DFT results

Task: estimate the DFT-PBE result for Cs$_2$Li$_2$SiO$_4$ (P$\bar{1}$) (under biaxial strain of -1.2% in the (100) plane).
Answer: lattice constant a 5.636 Å, lattice constant b 5.733 Å, lattice constant c 9.404 Å, density 4.190 g/cm³, mean distance to the nearest neighbour 2.017 Å and shortest distance from O to its first shell of neighbours 1.638 Å
As measured, Cs2Li2SiO4 (P-1) has a = 5.581 Å (powder, Guinier-Simon X-ray diffraction, on the paper's own axes).

Task: estimate the DFT-PBE result for Sn$_2$CGe (P3m1).
Answer: density 5.921 g/cm³, mean distance to the nearest neighbour 2.344 Å, lattice constant a 3.941 Å, lattice constant c 6.716 Å and mean distance from the Sn site to its first shell of neighbours 2.323 Å